## CuSbTe (Pmn2_1, No. 31)
r²SCAN results
mean atomic volume: 24 Å3/atom

## wurtzite BeO (P6_3mc, No. 186)
PBEsol results
remark: without LO-TO splitting
top zone-centre optical mode: 871 cm⁻¹
measured: highest zone-centre phonon = 1097 cm⁻¹ (bromellite, Raman)

## SrPbCu2Sb2 (P-3m1, No. 164)
HSE06 results
density of states within about 0.2 eV of the Fermi energy: 0.080 states/eV per atom
arithmetic mean of the Voigt and Reuss shear moduli: 30.97 GPa
Hill-averaged Young's modulus: 77.73 GPa
C11: 112.8 GPa
C12: 41.57 GPa
C13: 31.66 GPa

## RhSc2AlS6 (R-3, No. 148)
HSE06 results
mean atomic volume: 19 Å3/atom

## MgCd2HgS4 (Amm2, No. 38)
WC results
calculated band gap: 0.8 eV

## CuPt-type PdAg
vdW-DF-cx results
density of states within about 0.2 eV of the Fermi energy: 0.473 states/eV per atom
avg. Fermi velocity vF: 6.625 10⁵ m/s

## MgCd4SeTe4 (Imm2, No. 44)
PET-OMat-S (machine-learned potential) results
minimum optical phonon frequency ω_min at the Γ point (imaginary modes negative): 30.53 cm⁻¹

## CoPt8 (I4/mmm, No. 139)
HSE06 results
remark: doubtful
mean atomic volume: 15 Å3/atom

## V4AuAlC2 (P-6m2, No. 187)
WC results
density of states within about 0.2 eV of the Fermi energy: 0.493 states/eV per atom

## Ca3WO6 (C2/m), +1.5% uniaxial strain along [100]
HSE06 results
calculated smallest valence-to-conduction band gap at the same k-point: 4.592 eV

## Hf2N2S (I4/mmm, No. 139)
r²SCAN results
ε(0): 14

## BeAg2SnTeSe3 (P1, No. 1)
r2SCAN+D3(BJ) results
mean atomic volume: 25 Å3/atom

## Ga3NP2 (Imm2), -0.8% biaxial strain in the (001) plane
PBEsol results
energy relative to the unstrained structure: 1.121 meV per atom
mean in-plane stress (negative in compression): -1.308 GPa

## Ca4ZnIn (P4/mmm)
r²SCAN results
product of resistivity and electron mean free path along the c direction: 15.79 10⁻¹⁶ Ω m²

## TaRu (Cmmm, No. 65)
r2SCAN+SOC results
mean atomic volume: 16 Å3/atom
measured: TaRu (P4/mmm): volume = 15.37 Å³/atom (diffraction)

## CaBeSbH (P3m1, No. 156)
PBEsol results
C33: 82.83 GPa
C44: 40.58 GPa
Poisson's ratio (Hill): 0.193
aggregate compressional wave velocity VP: 5.169 km/s
vt (polycrystal): 3.189 km/s
Debye temperature ΘD from the average sound velocity: 410.0 K

## Sr3CaZn2 (P4/mmm, No. 123)
HSE06 results
mean atomic volume: 37 Å3/atom

## LuNi2Si2 (I4/mmm, No. 139)
PET-OMat-S (machine-learned potential) results
mean atomic volume: 14 Å3/atom

## ScTiAg2 (Pmma)
SevenNet-l3i5 (machine-learned potential) results
remark: doubtful: it relaxed to a cell whose proportions differ from the given one's by over 8%
K0: 101 GPa

## MgCuZn2 (P4/mmm, No. 123)
PET-OMAD-S (machine-learned potential) results
remark: without LO-TO splitting
top zone-centre optical mode: 243 cm⁻¹

## HgZnCd2Te4 (Pmm2, No. 25)
r²SCAN results
formation enthalpy: -0.5 eV/atom

## WFe3Si2 (P4/mmm, No. 123), +1.5% uniaxial strain along [100]
r²SCAN results
remark: doubtful
energy relative to the unstrained structure: 3.409 meV per atom

## Sc2RuPt (P4/mmm), +1% biaxial strain in the (100) plane
HSE06 results
energy relative to the unstrained structure: 3.370 meV per atom
mean in-plane stress (negative in compression): 3.220 GPa

## MgZrAuZn (F-43m, No. 216)
PBEsol+SOC results
density of states within about 0.2 eV of the Fermi energy: 0.397 states/eV per atom
avg. Fermi velocity vF: 5.662 10⁵ m/s
arithmetic mean of the Voigt and Reuss shear moduli: 44.33 GPa
Hill-averaged Young's modulus: 117.6 GPa
C11: 144.7 GPa
C12: 97.35 GPa